SrAuIn2Ge (space group I4mm)
functional: GGA-PBEsol
volume per atom: 24.1 Å³ per atom

Mg2ZnTe3 (space group P63/mcm)
functional: r²SCAN
volume per atom: 27.7 Å³ per atom

GaAl4As5 (space group I-4)
functional: GGA-PBEsol
volume per atom: 22.8 Å³ per atom

In2AsN (space group P4/mmm), P = 6 GPa
functional: GGA-PBEsol
volume per atom: 17.0 Å³ per atom

MgMnNi4Au2N2 (space group I4/mmm)
functional: r2SCAN+rVV10
remark: not the ground state
volume per atom: 11.6 Å³ per atom

Y3ScGe4 (space group Cm)
functional: r2SCAN+SOC
volume per atom: 21.9 Å³ per atom

ordered Hf0.25Zr0.75O2 (space group C222)
functional: PET-MAD-S 1.6 (machine-learned potential)
volume per atom: 14.3 Å³ per atom

MgAgAl (space group Imma)
functional: HISS
volume per atom: 18.3 Å³ per atom

Co4Ga3Ge (space group P4/mmm), -0.5% uniaxial strain along [110]
functional: HSE06
remark: doubtful
volume per atom: 11.9 Å³ per atom

Ba2ScSbO6 (space group Fm-3m), +0.75% biaxial strain in the (001) plane
functional: optB88-vdW
volume per atom: 14.5 Å³ per atom

Sn2ZrSe5Te (space group Cm)
functional: r2SCAN+D3(BJ)
volume per atom: 27.4 Å³ per atom

TiWSi2C4 (space group P3m1)
functional: SG4
volume per atom: 11.4 Å³ per atom

ordered CdSn0.5Si0.5As2 (space group I-42m), uniaxial strain ε = +2.4% along [100]
functional: GGA-PBEsol
volume per atom: 25.9 Å³ per atom

RbScO2 (space group P63/mmc), P = 6 GPa
functional: PET-OMAD-S (machine-learned potential)
volume per atom: 13.6 Å³ per atom
expt.: RbScO2 (P63/mmc) at ambient pressure: volume 14.63 Å³/atom (diffraction)

NiAg2In (space group I4/mmm)
functional: MACE-MPA-0 (machine-learned potential)
volume per atom: 16.9 Å³ per atom

BTe (space group P-3m1)
functional: PET-MAD-S 1.6+D3(BJ) (machine-learned potential)
volume per atom: 20.4 Å³ per atom